Computed values

tetragonal hafnium oxide, +1.5% isotropic strain within the (001) plane; PBE; calculated min. direct gap: 4.484 eV; vs experiment: unstrained HfO2 (monoclinic, P21/c): smallest direct gap 5.61 eV (powder, 300 K, diffuse reflectance)